- PbTe (P63/mmc), -2% uniaxial strain along [0001]: r²SCAN V/N 35.3 A^3/atom; vs measured: unstrained PbTe (Fm-3m): volume = 33.60 Å³/atom (diffraction)
- Cd2Hg2STe3 (P3m1), +1% biaxial strain in the (0001) plane: Stillinger-Weber (force field) V/N 31.8 A^3/atom
- Sc$_2$FeZn$_4$Ge$_2$ (I4/mmm, #139), spins alternating (101) planes: r²SCAN V/N 16.9 A^3/atom
- Sc$_7$Ge$_2$Te$_2$ (Imm2, #44): PET-MAD-S 1.6 (machine-learned potential) V/N 22.4 A^3/atom
- BiSbSeTe$_2$ (C2, #5), at 3 GPa: PBEsol (remark: doubtful: the k-mesh, or the interpolation on it, may be too coarse) V/N 27.5 A^3/atom
- Ti4Mn (I4/m): HSE06 V/N 15.6 A^3/atom
- Y$_3$Ni$_2$Ag$_3$ (P-62m, #189), -2% biaxial strain in the (0001) plane: r²SCAN V/N 20.0 A^3/atom
- KLiZnTe2 (I-4m2): r²SCAN V/N 28.5 A^3/atom
- Sr$_3$CdSb$_2$O$_9$ (P-3m1, #164): r²SCAN V/N 13.8 A^3/atom
- V$_2$Au (C2/m, #12): SevenNet-0 (machine-learned potential) V/N 14.9 A^3/atom
- Ta$_3$NbW$_2$Ag$_2$ (Pmm2, #25): HSE06 V/N 17.3 A^3/atom
- AuAgPd$_2$In$_2$ (P3m1, #156), +2% biaxial strain in the (0001) plane: r²SCAN V/N 18.0 A^3/atom
- HgZn$_3$S$_3$Te (R3m, #160), +0.8% biaxial strain in the (0001) plane: r²SCAN V/N 23.3 A^3/atom
- Ti$_5$Ta (P-62m, #189), -2.4% uniaxial strain along [0001]: r2SCAN+SOC V/N 17.3 A^3/atom
- WNiRu (Cmmm, #65): r²SCAN V/N 13.3 A^3/atom
- C2F3N (Cmc21), at 3 GPa: MACE-MPA-0+D3(BJ) (machine-learned potential) V/N 11.9 A^3/atom
- PdAuSi$_4$ (P4/mmm, #123): r²SCAN V/N 17.1 A^3/atom
- Ag$_2$CdPbS$_3$Te (Cm, #8): PET-OMat-S (machine-learned potential) V/N 28.1 A^3/atom
- Zr$_2$CoGe$_2$ (C2/m, #12), at 10 GPa: r²SCAN V/N 15.8 A^3/atom
- C$_6$H$_6$Br$_2$N$_2$O (P-1, #2): r2SCAN+D3(BJ) V/N 11.6 A^3/atom
- SnClF$_3$ (Cmcm, #63), at 4 GPa: r2SCAN+D3(BJ) V/N 16.0 A^3/atom
- CH$_3$GeNO (Pnma, #62), at 4 GPa: HSE06+D3 V/N 10.5 A^3/atom
- Cr$_2$Ru (Fd-3m, #227): PBEsol V/N 11.9 A^3/atom
- Ag6SeO6 (R-3), +1% biaxial strain in the (11-20) plane: PBEsol V/N 13.5 A^3/atom